orthorhombic SnS (Pnma), -3% (100) biaxial strain by PET-MAD-S 1.6 (machine-learned potential) => mean atomic volume 24.4 Å3/atom [expt.: unstrained SnS (Pnma): volume = 24.31 Å³/atom (diffraction)]
trigonal In8NAs4Sb3 (P3m1) by PBEsol => mean atomic volume 28.8 Å3/atom
MgZn3O4 (P3m1), +2.4% biaxial strain in the (11-20) plane by r²SCAN => mean atomic volume 12.1 Å3/atom
hexagonal LaTiAl4 (P6/mmm), +3% uniaxial deformation along [11-20] by rev-vdW-DF2 => mean atomic volume 20.3 Å3/atom
tetragonal Ca2TiCrO6 (P4/mmm), at 8 gigapascals by PBE => mean atomic volume 10.8 Å3/atom
rhombohedral Ge2Sc2Te5 (R3m), at 0.5 gigapascals by rev-vdW-DF2 => mean atomic volume 28.3 Å3/atom
tetragonal Zr2CN (P4/mmm) by vdW-DF-cx => mean atomic volume 12.4 Å3/atom
CuPt-ordered Ga0.5Al0.5As by MACE-MPA-0 (machine-learned potential) => mean atomic volume 23.5 Å3/atom
NaAuC2N2 (R-3), +0.5% biaxial strain in the (0001) plane by r²SCAN => mean atomic volume 17.3 Å3/atom
Pd3Bi2AlCl2 (I-4m2) by PBE+D3(BJ) => mean atomic volume 21.8 Å3/atom
hexagonal GeS (P63mc), at 2 gigapascals by r²SCAN => mean atomic volume 24.2 Å3/atom [expt.: GeS (Pnma) at ambient pressure: volume = 20.48 Å³/atom (diffraction)]
Ti2CrSi6 (C222) by PBEsol => mean atomic volume 13.1 Å3/atom
tetragonal HfPbO4 (P-4m2) by r²SCAN => mean atomic volume 12.0 Å3/atom
dhcp Al by PET-MAD-S 1.6 (machine-learned potential) => mean atomic volume 16.0 Å3/atom [expt.: Al (Fm-3m): volume = 16.60 Å³/atom (diffraction)]
rhombohedral ZnSiO3 (R32) by WC => mean atomic volume 9.0 Å3/atom [expt.: ZnSiO3 (C2/c): volume = 11.05 Å³/atom (diffraction)]
rock-salt GaP (Fm-3m) by r²SCAN => mean atomic volume 16.9 Å3/atom [expt.: GaP (F-43m): volume = 20.24 Å³/atom (diffraction)]